1. MgHg₂Zn₂S₅ [No. 44]: DFT (r2SCAN) calculated band gap 1.45 eV
2. hexagonal WO₃ [No. 191]: HSE06@PBE calculated band gap 2.21 eV; vs measured: WO3 (P6/mmm): band gap 2.81 eV (nanostructure, UV-vis diffuse reflectance)